Q: What does r2SCAN give for MnKPO4 (space group P-1)?
A: The maximum spin magnetic moment on a single atom is 4.540 μ_B.

Task: estimate the PBEsol result for SrCaRu2O6 (space group I-42m).
Answer: net spin moment 0.33 μB per atom

Task: estimate the HSE06@PBE result for Pb2LiCsBr6 (space group P4/mmm).
Answer: theoretical bandgap 2.17 eV

Q: What does GFN1-xTB (tight binding) give for GeSi5C5Sn (space group P3m1) ((0001) in-plane biaxial strain of +1%)?
A: The V/N is 13.2 A^3/atom.

Task: estimate the PBE result for MgCaAsI (space group Pmm2).
Answer: wavenumber of the lowest-lying optical phonon at the Brillouin zone centre (negative if imaginary) 39.42 1/cm, mean electronic dielectric constant ε_∞ 5.350 and n_∞ (orientational average) 2.313

Q: What does PBE+D3(BJ) give for Nb2Mo2Se5Te3 (space group Pm) (+1.6% uniaxial strain along [001])?
A: The V/N is 22.3 A^3/atom.

Q: What does PBE+D3(BJ) give for Hg3Sb (space group Pmmm) (at 4 GPa)?
A: The average DOS within approximately ±0.2 eV of the Fermi level is 0.424 states/eV per atom and the mean Fermi speed is 9.382 10⁵ m/s.

Q: What does r²SCAN+rVV10 give for In2AuCo (space group Cmmm) (remark: doubtful)?
A: The maximum spin magnetic moment on a single atom is 1.720 μ_B.

Q: What does SCAN give for tetragonal HfO2 (applied [100]–[001] shear of +3%)?
A: The strain energy per atom is -0.008 meV per atom and the shear stress is 0.371 GPa.

Q: What does GW (G0W0 from PBE) give for AlN (space group Fm-3m) ((110) in-plane biaxial strain of -1.5%)?
A: The theoretical bandgap is 5.96 eV.
Measurements on unstrained AlN (2H, P63mc) find a band gap of 6.2 eV (direct).

Task: estimate the SevenNet-l3i5 (machine-learned potential) result for FeMn3As4 (space group Pm).
Answer: V/N 14.1 A^3/atom

Q: What does optB88-vdW give for W2V2S3Se5 (space group Pm) (on the lattice of W2Mo2S3Se5) (remark: doubtful)?
A: The average DOS within approximately ±0.4 eV of the Fermi level is 0.502 states/eV per atom.

Q: What does PBEsol give for Co3Pt2Cu3 (space group P4mm) (-3% biaxial strain in the (001) plane)?
A: The a is 3.536 Å, the c lattice constant is 7.535 Å, the crystallographic density D_x is 13.36 g/cm3, the mean nearest-neighbour distance is 2.481 Å, the shortest bond length from Co to its first coordination sphere is 2.448 Å and the d_max from Co to its first coordination shell is 2.685 Å.

Task: estimate the PBE result for CuCoTiSb (space group I4_1/amd).
Answer: net spin moment 0.27 μB per atom

Task: estimate the PBE result for SmAuGa3 (space group I-4m2).
Answer: V/N 20.6 A^3/atom

Task: estimate the LDA result for ordered Al0.5Ga0.5 (space group P4/mmm) (at 2 GPa) (remark: without LO-TO splitting).
Answer: highest phonon wavenumber at q = 0 (without LO–TO splitting) 249 1/cm

Q: What does rev-vdW-DF2 give for PbO (space group Pmn2_1) ((010) in-plane biaxial strain of -1.6%)?
A: The V/N is 18.7 A^3/atom.
In the lab, unstrained PbO (P4/nmm) shows a volume of 19.67 Å³/atom (182 K, diffraction).

Q: What does MACE-MPA-0 (machine-learned potential) give for SnGe3S2Se2 (space group Imm2)?
A: The wavenumber of the lowest-lying optical phonon at the Brillouin zone centre (negative if imaginary) is -115.6 1/cm.

Task: estimate the PBEsol result for Cs4MgAs2Cl12 (space group R-3m) (+1% biaxial strain in the (10-10) plane, other dimensions held).
Answer: strain energy per atom 0.435 meV per atom and ⟨σ_∥⟩ (tension positive) 0.353 GPa

Task: estimate the PBE result for Ta (space group Im-3m).
Answer: V/N 18.3 A^3/atom
In experiments on it, the volume is 18.01 Å³/atom (diffraction).

Task: estimate the PBE result for AuSn2 (space group Fm-3m) (remark: doubtful).
Answer: mean Fermi speed 9.311 10⁵ m/s

Q: What does PBEsol give for Zn5Ce (space group P6/mmm) ((11-20) in-plane biaxial strain of -1.2%) (remark: doubtful)?
A: The average DOS within approximately ±0.2 eV of the Fermi level is 1.236 states/eV per atom and the spin polarisation of the electronic states near the Fermi level is 53.37 %.

Task: estimate the r2SCAN result for SnAuMgAg (space group F-43m) (at 4.5 GPa).
Answer: average DOS within approximately ±0.2 eV of the Fermi level 0.264 states/eV per atom and mean Fermi speed 9.201 10⁵ m/s

Q: What does r²SCAN+SOC give for tetragonal TiBaO3 ((100) in-plane biaxial strain of +0.5%)?
A: The theoretical lowest direct bandgap is 2.684 eV.
In the lab, unstrained TiBaO3 (P4mm) shows a smallest direct gap of 3.05 eV (298 K, optical absorption).

Q: What does PBEsol give for AlGaO3 (space group I4/mcm)?
A: The theoretical bandgap is 0.53 eV.
Experimentally, AlGaO3 (alloy, R-3c) has a band gap of 6.45 eV (film, XPS energy-loss onset).

Q: What does GW (G0W0 from PBE) give for ordered Hf0.5Zr0.5O2 (space group Cmmm) (applied [100]–[010] shear of +2.25%)?
A: The theoretical bandgap is 5.18 eV.

Q: What does PBE give for TiSrO3 (space group Amm2) ((010) in-plane biaxial strain of +2%)?
A: The theoretical bandgap is 2.10 eV.
As measured, unstrained TiSrO3 (cubic perovskite) has a band gap of 3.3 eV (stated as direct at zone centre).

Task: estimate the PET-OMat-S (machine-learned potential) result for NbTiCrN3 (space group P3m1).
Answer: C44 153.9 GPa

Task: estimate the revTPSS result for Co2MoTa (space group Cmmm) (applied [001]–[100] shear of +3.6%).
Answer: strain energy per atom 1.565 meV per atom and shear stress 1.014 GPa

Task: estimate the HSEsol result for La2Cl3I3 (space group Amm2) (+1.5% uniaxial strain along [100], other dimensions held).
Answer: theoretical bandgap 2.78 eV

Task: estimate the LDA result for Zn5SeTe4 (space group Imm2).
Answer: m_e* 0.09 m0

Task: estimate the PBEsol result for TiSi2O6 (space group C2) ((100) plane strained biaxially by +2%, remaining dimensions unchanged) (remark: without LO-TO splitting).
Answer: highest phonon wavenumber at q = 0 (without LO–TO splitting) 1110 1/cm